First-principles data

crystal  symmetry  system  functional  remark  result  measured
Nb₄CoP  P4/mcc  point defect B_P, 1-in-4 replacement  AM05  -  density of states within about 0.4 eV of the Fermi energy 0.905 states/eV per atom  -
Ga₅Al₂Sb₇  I4̄m2  point defect Sn_Sb (site 4 of 4), 7.14% Sn doping  r²SCAN  -  length of lattice vector a 4.332 Å; lattice constant c 43.33 Å; relative change in mean atomic volume 0.028 %  -
Cs₄Pb₄I₉Br₃  Pm  -  r²SCAN  -  electron band mass 0.72 m_0  -
beta-MgMoO4  C2/m  -  GGA-PBEsol  -  onset energy of strong light absorption (abs. coeff. 10/μm) 4.040 eV; spectral reflectance at 589 nm 14.05 %; real refractive index (589 nm) 2.199; extinction coefficient at 589 nm 0.000; real refractive index (193 nm) 2.196  refractive index = 1.83 (powder, at 589 nm, middle principal value, grain immersion in white light)
CrV2MoN4  P3m1  -  GGA-PBEsol  -  formation energy per atom -1.0 eV atom⁻¹  -
GeAs2Te4  R-3m  P substituting for Ge, 1 in 4  HSE  doubtful: it includes the strain energy of another functional's geometry  substitution energy E_sub 1.1 eV  -
MoNiAs  P6̄2m  -  GGA-PBEsol  -  formation energy per atom -0.3 eV atom⁻¹  -
Ga₂Al₅As₇  R3m  point defect Va_Al⁰ (site 4 of 5), supercell size: 42 atoms  r²SCAN  -  mean radial shift ⟨Δr⟩ of the defect's first neighbours (negative if inward) -0.149 Å; maximum displacement of a host atom from its unrelaxed position 0.162 Å  -
Ti₅Ir₆Zn (001) surface  Immm  6.2 Å thick film  DFT-LDA  -  E_vac − EF 4.5 eV  -
MnPdS₂ (112̄0) surface  R3̄m  4.7 Å thick film  vdW-DF2  -  net magnetic moment μ 0.8 Bohr magnetons per atom  -
Ga₂PSb (112̄0) surface  P3m1  6.1 Å thick film  HSE  -  electron affinity 4.3 eV  -
Sr₂AgCu₃As₄  P4̄m2  point defect Ag_Cu⁰ (4-fold site), relative to the pure elements, supercell of 30 atoms  r2SCAN+D3(BJ)  -  formation energy -0.1 eV  -
Fe₄Ni₅  -  slab cut parallel to the (100) plane, around 11 Å thick, {110} surface in the parent cubic setting, substitutional Mn on the outermost Fe sites  HISS  -  density of states within about 0.2 eV of the Fermi energy 0.216 states/eV per atom; spin polarization near the Fermi level 20.78 %; largest atomic spin magnetic moment 4.255 Bohr magnetons  -
VAu  P4/nmm  -  r²SCAN  -  length of lattice vector a 3.170 Å; lattice constant c 6.125 Å  -
CaLa₄Au₅  -  slab cut parallel to the (110) plane, slab thickness ca. 10 Å, Miller indices {110} referred to the underlying cubic lattice  GGA-PBEsol  -  density of states within about 0.2 eV of the Fermi energy 0.841 states/eV per atom  -
MoW5Si2  P-4m2  -  r2SCAN-L  -  density of states within about 0.4 eV of the Fermi energy 0.452 states/eV per atom; mixing enthalpy with respect to Pm3̄n Mo₃Si and Pm3̄n W₃Si -1.592 meV per atom  -